Q: What does LDA give for a (110) film of hafnium monocarbide (HfC) (about 14 Å thick, with Nb for the outermost Hf) (remark: doubtful)?
A: The D(E) averaged from about 0.2 eV below to about 0.2 eV above E_F is 0.336 states/eV per atom.

Task: estimate the PBE+D3(BJ) result for a neutral missing Hf atom in HfSnS4 [P-3m1] (24-atom cell) (remark: doubtful: the moment doesn't fit the electron count, so bands are partly filled on this k-mesh).
Answer: calculated largest eigenvalue gap in the neighborhood of the Fermi level 0.595 eV and calculated occupied-unoccupied gap 0.000 eV

Q: What does LDA give for a sheet of 1T-SnSSe (2 layers)?
A: The calculated smallest valence-to-conduction band gap at the same k-point is 1.143 eV.

Task: estimate the PBEsol result for the (0001) face of tantalum digermanide (TaGe2) [P6222] (6.7 Å film).
Answer: surface energy 2.07 J/m^2

Task: estimate the LAK result for a neutral interstitial N atom in hafnium diboride (HfB2) [P-3m1] (54-atom cell).
Answer: D(E) averaged from about 0.4 eV below to about 0.4 eV above E_F 0.110 states/eV per atom

Q: What does r2SCAN give for a neutral O vacancy (site 1 of 2) in LaAlO3 [Imma] (40-atom cell, from the pure elements) (remark: doubtful: it includes the strain energy of another functional's geometry)?
A: The formation enthalpy is 6.87 eV.

Task: estimate the PBEsol result for anatase-type iridium dioxide.
Answer: D(E) averaged from about 0.2 eV below to about 0.2 eV above E_F 0.593 states/eV per atom

Q: What does PBE+D3(BJ) give for ordered GaTe0.5Se0.25S0.25 [P3m1]?
A: The cell length a is 3.898 angstrom and the c is 16.13 angstrom.

Q: What does r²SCAN+D3(BJ) give for a sheet of In5GaSe6 [Cm] (1 layer)?
A: The mean distance to the closest neighbouring atom is 2.594 angstrom, the geometric thickness (center to center of the outermost atoms) is 5.421 angstrom, the cell length a is 3.970 angstrom and the b-axis lattice constant is 20.64 angstrom.

Q: What does r2SCAN give for the (010) surface of GaAlAs2 [Cm] (4.0 Å film)?
A: The surface energy is 0.60 J/m^2.

Q: What does PBEsol give for AgO [I41/a] (remark: doubtful: the gap is so narrow that the bands may be crossed or inverted)?
A: The calculated energy gap is 0.09 eV.
Measurements on AgO (P21/c) find a band gap of 1.1 eV (upper end of a quoted experimental range).

Task: estimate the PBEsol result for Sn substituting for As in InGa2P2As [Imm2] (1 in 5).
Answer: cell length a 3.926 angstrom, b-axis lattice constant 4.033 angstrom, c 17.38 angstrom, average nearest-neighbor distance at the 4-coordinate dopant site 2.640 angstrom and volume change per atom 1.486 %

Q: What does r2SCAN give for a neutral missing Ag atom (site 5 of 8) in Ag12Sn3Sb [Pmm2] (32-atom cell, from the pure elements)?
A: The formation enthalpy is 0.33 eV.

Task: estimate the r2SCAN result for the (001) surface of rock-salt BaS [Fm-3m] (16.1 Å film).
Answer: ionization energy 4.38 eV
As measured, BaS (cubic, Fm-3m) has an ionisation energy of 4.9 eV (298 K, photoelectric threshold).

Task: estimate the HSEsol result for a neutral interstitial O atom in MgMn3F8 [Immm] (24-atom cell) (remark: doubtful).
Answer: calculated largest eigenvalue gap in the neighborhood of the Fermi level 1.918 eV

Task: estimate the LDA result for the ordered PbSe0.5S0.5 (1 1 0) surface [P4/mmm] (6.1 Å film).
Answer: conduction band minimum below the vacuum level 3.42 eV

Task: estimate the PBEsol result for InGaScAlO6 [Cm].
Answer: average distance from Al to its 4 nearest neighbors 1.803 angstrom and average distance from Sc to its 4 nearest neighbors 2.088 angstrom

Task: estimate the PBEsol result for a neutral interstitial O atom in zincblende gallium bismuthide (32-atom cell).
Answer: maximum host-atom displacement 0.668 angstrom

Q: What does HSEsol give for HfGeO4 [P2/c]?
A: The calculated energy gap is 5.25 eV.

Q: What does PBEsol give for PtSeTe [P3m1]?
A: The volume per atom is 21.8 Å³/atom.

Task: estimate the SevenNet-l3i5 (machine-learned potential) result for a neutral missing Cl atom in thallium(I) chloride (TlCl) [Fm-3m] (32-atom cell, Cl-rich).
Answer: formation enthalpy 2.23 eV

Task: estimate the PBEsol result for Hf3Zr2TiC3N3 [P31m].
Answer: D(E) averaged from about 0.4 eV below to about 0.4 eV above E_F 0.334 states/eV per atom and alloy formation enthalpy from the P3m1 parent compounds HfZrCN and HfTiCN 13.56 meV/atom

Q: What does PBE+D3(BJ) give for ordered In0.5Ga0.5Se [R3m]?
A: The cell length a is 3.897 angstrom, the c is 24.46 angstrom, the mass density is 5.303 g cm⁻³, the mean distance to the closest neighbouring atom is 2.572 angstrom and the mean layer spacing is 8.154 angstrom.

Q: What does LDA give for the (10-10) surface of wurtzite AlN [P63mc] (16.1 Å film)?
A: The ionization energy is 5.89 eV.
Experimentally, AlN (P63mc) has an ionisation energy of 9.5 eV (air-exposed epitaxial film, unchanged after sputter and anneal, synchrotron ARUPS).

Task: estimate the HSE06@PBE result for YLuGe2O7 [C2].
Answer: calculated energy gap 5.84 eV

Q: What does PBE give for the orthorhombic TiNiSi (0 0 1) surface (14.1 Å film)?
A: The D(E) averaged from about 0.2 eV below to about 0.2 eV above E_F is 0.702 states/eV per atom.

Task: estimate the GFN1-xTB (tight binding) result for In3GaN4 [P-43m].
Answer: volume per atom 16.1 Å³/atom

Task: estimate the PBE+D3(BJ) result for a sheet of Bi2Te3 [R-3m] (3 layers).
Answer: mean distance to the closest neighbouring atom 3.101 angstrom, geometric thickness (center to center of the outermost atoms) 27.83 angstrom and mean layer spacing 10.14 angstrom

Q: What does PBE give for the hcp copper (0001) surface (14.9 Å film)?
A: The D(E) averaged from about 0.2 eV below to about 0.2 eV above E_F is 0.349 states/eV per atom.

Q: What does PET-OMat-S+D3(BJ) (machine-learned potential) give for ordered GaTe0.5Se0.5 [P3m1]?
A: The elastic stiffness coefficient c44 is 10.21 GPa and the ν (Hill average) is 0.241.

Q: What does PBEsol give for NbWC2 [P4/mmm]?
A: The D(E) averaged from about 0.4 eV below to about 0.4 eV above E_F is 0.403 states/eV per atom, the G_H is 222.1 GPa, the Young's modulus (Voigt–Reuss–Hill average) is 551.7 GPa and the alloy formation enthalpy from the Fm-3m parent compounds NbC and WC is -16.43 meV/atom.

Task: estimate the SevenNet-0 (machine-learned potential) result for a neutral H interstitial in CrSi [P213] (32-atom cell, Si-rich).
Answer: formation enthalpy 0.09 eV